crystal & symmetry & case & functional & remark & result & expt. \\
\hline
GeN & Cmc2$_{1}$ & - & r²SCAN & - & enthalpy of formation -0.05 eV per atom & - \\
Ca$_{3}$LaHfTa$_{3}$O$_{14}$ & R-3m & - & HSE & - & enthalpy of formation -3.29 eV per atom & - \\
ErWB4 & Cmmm & - & r²SCAN & - & enthalpy of formation -0.66 eV per atom & - \\
(001) Ni$_{5}$SnTe$_{2}$ surface & I4/mmm & - & r2SCAN+rVV10 & - & γ$_{surf}$ 0.24 J/m^2 & - \\
V4PtB4 & Immm & - & r²SCAN & the magnetic order is undecided & magnetic moment 0.00 μ_B/atom & - \\
(20-1) V$_{4}$NiB$_{4}$ surface & C2/m & spin polarisation off & r²SCAN & - & γ$_{surf}$ 3.62 J/m^2 & - \\
LiGe$_{3}$As$_{3}$ & R3m & - & r2SCAN+rVV10, from the optical spectrum & - & Drude plasma frequency 3.67 eV & - \\
Ag$_{3}$Au$_{3}$Ge$_{4}$Si$_{6}$P$_{12}$ & R3m & - & r²SCAN & - & density 5.48 g/cm3; formation energy with respect to competing phases 13 meV/atom; crystal binding energy relative to isolated atoms 3.84 eV per atom & - \\
Mg(VO)$_{2}$(PO$_{4}$)$_{2}$ & P2$_{1}$/c & temperature: 300 & Boltzmann equation in PET-OMat, on a structure that the potential relaxed and DFT didn't & without scattering by spins & MLIP-BTE ⟨κ$_{lat}$⟩ at 300 K 4.02 W m-1 K-1; maximum directional lattice thermal conductivity κ$_{lat}$ at T = 300 K (BTE with MLIP force constants) 4.88 W m-1 K-1; lattice contribution to the thermal conductivity at 300 K, minimized over direction (Boltzmann equation, ML interatomic potential) 3.15 W m-1 K-1; ratio of κ$_{L}$ along the most conductive direction to that along the least conductive at 300 K (Boltzmann transport, ML interatomic potential) 1.55; average lattice thermal conductivity without isotope scattering at 300 K from the Boltzmann transport equation with a machine-learned interatomic potential 4.02 W m-1 K-1; aa component of the lattice thermal conductivity tensor at 300 K (phonon Boltzmann equation, ML interatomic potential) 4.63 W m-1 K-1 & - \\
chalcopyrite ZnGeN$_{2}$ & - & - & HSE & - & calculated band gap 3.02 eV & ZnGeN2 (Pna21): band gap = 3.2 eV (powder, diffuse reflectance at room temperature) \\
MgCu$_{3}$ & Pm-3m & - & r²SCAN & - & enthalpy of formation -0.02 eV per atom & - \\
B2P2H7F3 & P1 & - & HSE & - & calculated band gap 6.88 eV & - \\
MnF2 & Pa-3 & temperature: 300 & r²SCAN & without scattering by spins & lattice contribution to the thermal conductivity at 300 K, maximized over direction (Boltzmann equation, r2SCAN functional) 3.42 W m-1 K-1; Tr(κ$_{L}$)/3 of the isotopically pure material at 300 K (BTE, r2SCAN functional) 3.42 W m-1 K-1; κ$_{lat}$ along the a axis at 300 K from the phonon Boltzmann equation in r2SCAN 3.42 W m-1 K-1; κ$_{lat}$,b (300 K, BTE, r2SCAN) 3.42 W m-1 K-1; c-axis lattice thermal conductivity at 300 K from the Boltzmann transport equation with r2SCAN 3.42 W m-1 K-1 & MnF2 (P42/mnm): thermal conductivity = 7.7 W/(m K) (single crystal, along a, 300 K) \\
Li$_{2}$LuCu$_{2}$Te$_{4}$ & R-3m & - & r2SCAN+D4, with independent particles & - & thin-film extinction coefficient (k) at λ = 248 nm 1.96; n$_{film}$(248 nm) 2.99 & - \\
Mo$_{3}$C$_{2}$ & Pmn2$_{1}$ & - & r²SCAN & - & bulk modulus B$_{0}$ 311 GPa & - \\
Cs$_{2}$PdP$_{2}$ & Cmcm & - & TASK & - & calculated difference between the minimum direct gap and the fundamental gap with the TASK functional 0.04 eV & - \\
YIrH$_{6}$ & R-3m & - & r²SCAN & - & bulk modulus B$_{0}$ 85 GPa & - \\
LiThAgAs$_{2}$ & P3m1 & - & HSEsol & - & enthalpy of formation -0.97 eV per atom & - \\
BaLaNb$_{2}$O$_{3}$N$_{3}$ & Pmc2$_{1}$ & - & r2SCANh & - & calculated min. direct gap 2.47 eV; calculated E$_{gap}$ with SO coupling 2.44 eV; density 6.67 g/cm3; formation energy with respect to competing phases 6 meV/atom & - \\
cubic quadruple perovskite CdMn$_{7}$O$_{12}$ & - & - & r2SCAN+U, harmonic & - & lowest q = 0 optical phonon wavenumber at the r2SCAN+U level (negative for an unstable mode) 71 cm⁻¹; highest Γ-point phonon frequency without LO-TO splitting (r2SCAN+U) 593 cm⁻¹; lowest phonon frequency at cell-doubling wave vectors (r2SCAN+U, negative if imaginary) 55 cm⁻¹; largest imaginary phonon frequency (r2SCAN+U, reported as negative, 0 if none) 0 cm⁻¹; phonon ω$_{max}$ (r2SCAN+U) 593 cm⁻¹; mean phonon wavenumber at the r²SCAN+U level 333 cm⁻¹ & - \\
(201) Ta$_{2}$W$_{3}$Si$_{10}$ surface & C2/m & - & r²SCAN & - & E$_{vac}$ − E$_{F}$ 4.41 eV & - \\
Hf3Ni3Sb4 & I-43d & - & r²SCAN & - & enthalpy of formation -0.60 eV per atom & - \\
Na$_{3}$NbO$_{4}$ & C2/m & - & HSE & - & calculated band gap 5.64 eV & - \\
Ag2MgGeTe4 & I-4 & temperature: 300 & GGA-PBEsol & - & lattice thermal conductivity κ$_{l}$ parallel to c at T = 300 K from Boltzmann transport calculations with the PBEsol functional 1.07 W m-1 K-1 & - \\
ScTi$_{4}$C$_{4}$O & P4$_{2}$/m & - & r²SCAN & - & magnetic moment 0.00 μ_B/atom & - \\
KAuS & Cmcm & - & r2SCAN+rVV10 & - & magnetic moment 0.00 μ_B/atom & - \\
(11-20) NaGeN surface & P6$_{3}$mc & - & r²SCAN & - & γ$_{surf}$ 0.66 J/m^2 & - \\
Ba$_{6}$O$_{5}$ & P4/mmm & - & optB86b-vdW & - & density 5.89 g/cm3; formation energy with respect to competing phases 41 meV/atom; N(E$_{F}$) 0.34 per eV per atom & - \\
KBaCu2Sb2 & P21/c & (110) surface & r2SCAN+rVV10 & - & E$_{vac}$ − E$_{F}$ 3.81 eV & - \\
Li$_{2}$Ag$_{4}$Te$_{3}$ & P-3m1 & - & Meep, on r2SCAN+D4 with the gap of HSE06 & - & WGP ER (λ = 248 nm) 48.5 dB; wire grid polarizer transmission (248 nm) 42 % & - \\
Cl5SmTl2 & #62 & - & r2SCAN+rVV10 & 4f moments left out & magnetic moment 0.00 μ_B/atom & - \\
YTaB$_{4}$ & P6/mmm & spin-orbit: if heavy & the bands' velocities (r2SCAN, with PBEsol's spin-orbit correction) & - & ħω_p (r²SCAN) 4.47 eV & - \\